At the HSE06 level, H2RbSi (C2) shows a theoretical direct gap Eg,dir of 2.983 eV, a mh* (harmonic average over directions) of 2.112 m₀, a G_VRH of 3.48 GPa, an aggregate Young's modulus Y (VRH) of 9.28 GPa, a Poisson's ratio (Voigt–Reuss–Hill average) of 0.334 and a longitudinal sound velocity vl (polycrystalline) of 2.679 km s⁻¹.

According to r2SCAN, 3R-AgInO2 (-1% uniaxial strain along [11-20]) has a theoretical direct gap Eg,dir of 1.492 eV. Experiment gives unstrained AgInO2 (3-layer polytype, R-3m) a smallest direct gap of 3.0 eV (powder, diffuse reflectance).

According to GW (G0W0@r2SCAN), HfGeO4 (Cmmm) (+1% biaxial strain in the (001) plane) has a theoretical direct gap Eg,dir of 3.663 eV.

At the HSE06 level, CSScY (R3m) shows a theoretical direct gap Eg,dir of 0.979 eV.

At the HSE06+D3(BJ) level, PtS6SnZr (P3m1) (+2.25% shear strain between [11-20] and [1-100]) shows a theoretical direct gap Eg,dir of 1.820 eV, an E_strained − E_unstrained of 2.116 meV atom⁻¹ and a σ_shear of 1.498 GPa.

According to LAK, AlAs3Ga3P (R3m) has a theoretical direct gap Eg,dir of 1.841 eV.

According to mTASK, arsenopyrite-type RuSSb has a theoretical direct gap Eg,dir of 1.460 eV.

At the HSE06 level, Br2Cs (C2/m) (on the lattice of FrBr2) shows a theoretical direct gap Eg,dir of 3.315 eV.

At the HSE06 level, AcCaGaO4 (I4mm) (on the lattice of SrAcGaO4) shows a theoretical direct gap Eg,dir of 4.941 eV.

At the HSE06+D3 level, 2H-WS2 (P63/mmc) (+4.5% shear strain between [0001] and [1-100]) shows a theoretical direct gap Eg,dir of 2.322 eV, an E_strained − E_unstrained of 1.258 meV atom⁻¹ and a σ_shear of 0.451 GPa. As measured, unstrained WS2 (P63/mmc) has a smallest direct gap of 1.97 eV (spectroscopic ellipsometry).

According to HSE06, MgO3Zn2 (I-4m2) (-2.25% biaxial strain in the (110) plane, other dimensions held) has a theoretical direct gap Eg,dir of 3.287 eV. In experiments on MgO3Zn2 (alloy, P63mc), the band gap is 3.99 eV (film, optical transmission).

According to r2SCAN50+SOC, Li7TaO6 (R3) (+2.4% uniaxial strain along [0001], other dimensions held) has a theoretical direct gap Eg,dir of 9.649 eV.